Simulation summary

Q: What does HSE06@PBE give for CsO3Cl(100) surface [Pmn2_1] (9.8 Å thin film)?
A: The calculated Eg is 6.50 eV.

Q: What does PW91 give for a slab cut parallel to the (101) plane of cobalt distannide (thickness: approx. 8 Å)?
A: The calculated Eg is 0.00 eV.

Task: estimate the HSE06 result for ordered Ba0.5Sr0.5HfO3 [P4/mmm].
Answer: calculated Eg 5.20 eV

Task: estimate the GW (G0W0 from PBE) result for ordered GaP0.5As0.5 [Cm].
Answer: calculated Eg 1.63 eV
Experiment gives GaP0.5As0.5 (alloy, F-43m) a band gap of 2.0 eV (300 K).

Q: What does PBEsol give for tetragonal hafnium oxide(100) surface (10.8 Å thin film)?
A: The calculated Eg is 3.89 eV.
As measured, bulk HfO2 (amorphous) has a band gap of 5.7 eV (electron energy loss spectroscopy).

Task: estimate the HSE03 result for YInF6 [C2].
Answer: calculated Eg 6.53 eV

Task: estimate the PBEsol result for Hf2ZrMoPb2(001) surface [Immm] (15.1 Å thin film).
Answer: calculated Eg 0.00 eV

Q: What does HSE06@PBE give for α-lithium metaborate(010) surface (4.4 Å thin film) (remark: doubtful: the cell's symmetry or starting geometry may have kept it from a lower structure)?
A: The calculated Eg is 7.07 eV.
When bulk LiBO2 (P21/c) is measured, the optical gap is 7.56 eV (vacuum-UV transmission cutoff).

Q: What does HSE06@PBE give for the (11-20) surface of GaBP2 [R3m] (7.0 Å film)?
A: The calculated Eg is 1.45 eV.

Q: What does HSE06@PBE give for an isolated sheet of InGa5Te6 [Cm] (2-layer slab)?
A: The calculated Eg is 1.87 eV.

Q: What does PBEsol give for ordered In0.8Al0.2P0.8Sb0.2(010) surface [Cm] (8.4 Å thin film)?
A: The calculated Eg is 1.27 eV.

Q: What does r²SCAN+rVV10 give for Zr2HfPbSi2O12 [C2]?
A: The calculated Eg is 2.91 eV.

Q: What does optB88-vdW give for a slab cut parallel to the (001) plane of Ag2CuAl2 (approximately 9 Å in thickness, {110}-oriented with respect to the parent tetragonal axes)?
A: The calculated Eg is 0.00 eV.

Task: estimate the HSE06 result for an isolated sheet of MgGeBr6 [R3] (2-layer slab).
Answer: calculated Eg 2.54 eV

Q: What does HSE06@PBE give for Ag2PbHfSe4 [C2]?
A: The calculated Eg is 2.22 eV.

Q: What does r²SCAN+rVV10 give for ScGaAl2P4 [P4/mmm]?
A: The calculated Eg is 0.00 eV.

Q: What does PBEsol give for Al2CS(11-20) surface [R3m] (3.4 Å thin film)?
A: The calculated Eg is 1.81 eV.

Q: What does PBE give for Al2GaPAs2(100) surface [Imm2] (5.9 Å thin film)?
A: The calculated Eg is 0.27 eV.

Q: What does HSE06 give for AlBAsSb [R3m]?
A: The calculated Eg is 1.36 eV.

Q: What does HSE06@PBE give for rhombohedral germanium telluride(11-20) surface (4.2 Å thin film)?
A: The calculated Eg is 0.95 eV.
As measured, bulk GeTe (R3m) has an optical gap of 0.8 eV (crystalline, approximate absorption edge, probably Burstein-shifted above the true gap).

Q: What does HSE06 give for an isolated sheet of ordered In0.5Ga0.5S0.5Se0.5 [R3m] (2-layer slab)?
A: The calculated Eg is 2.04 eV.

Q: What does HSE06@PBE give for tantalum pentoxide(010) surface [Cmmm] (13.1 Å thin film)?
A: The calculated Eg is 2.80 eV.
When bulk Ta2O5 (phase not stated) is measured, the band gap is 4.0 eV (approximate).

Task: estimate the HSE06 result for rock salt tin selenide.
Answer: calculated Eg 0.22 eV
In experiments on SnSe (Pnma), the band gap is 0.88 eV (polycrystal, 95% dense, UV-Vis-NIR reflectance).

Q: What does RPBE give for marcasite iron ditelluride (remark: doubtful: the gap is so narrow that the bands may be crossed or inverted)?
A: The calculated Eg is 0.08 eV.
In experiments on FeTe2 (Pnnm), the band gap is 0.92 eV (marcasite, polycrystal, thermal gap, from data above 600 K).

Task: estimate the WC result for SC16 gallium arsenide [Pa-3].
Answer: calculated Eg 0.00 eV
In the lab, GaAs (ZnS type, F-43m) shows a band gap of 1.35 eV (298 K).

Q: What does PBEsol give for the (001) surface of TaW6 [C2/m] (21.0 Å film)?
A: The calculated Eg is 0.00 eV.

Task: estimate the HSE06@PBE result for an isolated sheet of ZnSnBr6.
Answer: calculated Eg 3.22 eV

Q: What does HSE06@PBE give for aluminum hydride(010) surface [Pnnm] (11.0 Å thin film)?
A: The calculated Eg is 3.97 eV.
In the lab, bulk AlH3 (R-3c) shows an optical gap of 3.72 eV (powder, UV-vis diffuse reflectance absorption edge).

Task: estimate the PBE+D3(BJ) result for an isolated sheet of brucite MgH2O2 (5-layer slab).
Answer: calculated Eg 3.43 eV

Q: What does r2SCAN give for ordered PbHf0.5Zr0.5O3 [Imm2]?
A: The calculated Eg is 3.13 eV.

Task: estimate the PBE result for Al5P3N2(11-20) surface [R3m] (3.6 Å thin film).
Answer: calculated Eg 2.03 eV

Q: What does rev-vdW-DF2 give for ordered Hf0.5Zr0.5O2 [Pc]?
A: The calculated Eg is 3.98 eV.